First-principles data

formula	symmetry	case	theory	remark	result	expt.
(114) AlRh2Mn4Ge surface	I4mm, #107	-	r²SCAN	-	surface energy per unit area 1.5 J m-2	-
MoNaKO2F4	P4/nmm, #129	-	HSE06	-	calculated band gap E_g 3.3 eV	-
Y2Sc2ZrP3	I4mm	-	r²SCAN+rVV10	the magnetic order is undecided	magnetic moment 0.0 Bohr magnetons per atom	-
pyrite-type MgTe2	Pa-3	-	r²SCAN+rVV10	-	ΔE_f -0.7 eV atom⁻¹	-
Co5NiPt2	P4/mmm	-	r²SCAN	-	V/N 12 A^3/atom	-
AgIr	R-3m, #166	-	r²SCAN	-	largest atom-resolved magnetic moment 0.51 μB; μ_0M_s 0.20 T; Fermi-level spin polarization magnitude 44 %; E(lowest non-FM order) − E(FM) 13 meV per magnetic atom	-
FePdPtCr2Te4	P3m1	-	r²SCAN	-	K_0 30 GPa	-
ZnAgBSe3	C2221, #20	-	r²SCAN+rVV10	-	ΔE_f -0.3 eV atom⁻¹	-
PdTaBO6	C2/c	-	r²SCAN	-	V/N 10 A^3/atom	-
RuTi4Ge	Cmc21, #36	-	r²SCAN	-	ΔE_f -0.5 eV atom⁻¹	-
rock-salt LaSb	Fm-3m	-	r²SCAN+rVV10	-	ΔE_f -1.5 eV atom⁻¹	formation enthalpy -261.1 kJ/mol, or -1.353 eV/atom (300 K, direct-reaction isoperibol calorimetry)
(001) CuFeMn2N surface	P4/mmm, #123	-	r²SCAN	-	surface energy per unit area 1.8 J m-2	-
RuHfScNi3Ba6O18	R3m, #160	-	r²SCAN+U	-	density 6.77 g/cm^3	-
ZrMo2O5	Cmcm	-	r²SCAN	-	ΔE_f -2.4 eV atom⁻¹	-
NbRbO3	R-3c, #167	-	r²SCAN	-	shear modulus G 34 GPa; Young's modulus 89 GPa	-
Sc2Cr3S12	C2/m	(023) surface	r²SCAN	-	surface energy per unit area 0.4 J m-2	-
GaNb6Ca	Cmcm, #63	-	r²SCAN	-	magnetic moment 0.0 Bohr magnetons per atom	-
Ti2O7S	C2/c, #15	-	PET-MAD, harmonic, on a structure that the potential relaxed and DFT didn't	-	lowest Γ-point optical phonon frequency from a machine-learned potential (negative if imaginary) 73 cm^-1; maximum phonon frequency at Γ from a machine-learned interatomic potential (no NAC) 1241 cm^-1; lowest cell-doubling zone-boundary phonon frequency (MLIP, imaginary modes shown as negative) 50 cm^-1; maximum phonon frequency (machine-learning potential) 1241 cm^-1	-
SnGaNO4	Pmn21, #31	-	r²SCAN+rVV10	-	ΔE_f -1.6 eV atom⁻¹	-
Sn3S5	P21/m, #11	-	r²SCAN+rVV10	-	density 4.44 g/cm^3; cohesive energy of the solid 3.73 eV atom⁻¹	-
ScFeZn5O8	R3m, #160	-	r²SCAN+U	-	energy lowering from the most stable collinear to a spiral spin structure 14.4 meV per magnetic atom; magnitude of the spin-spiral wave vector q 368 ° per nm; spin-spiral period 10 Å; angular deviation δθ from collinearity for the nearest twisted spin pair in the magnetic spiral 60 degrees	-
Al2Ni2Si	P3m1, #156	-	r²SCAN	-	calculated band gap E_g 0.0 eV	-
VC7S2	P3, #143	-	r²SCAN	the magnetic order is undecided	largest atom-resolved magnetic moment 0.95 μB; μ_0M_s 0.09 T; Fermi-level spin polarization magnitude 50 %; E(lowest non-FM order) − E(FM) 0.0 meV per magnetic atom	-
Mn2TiSi	P4/mmm	-	OFR2	-	V/N 12 A^3/atom	-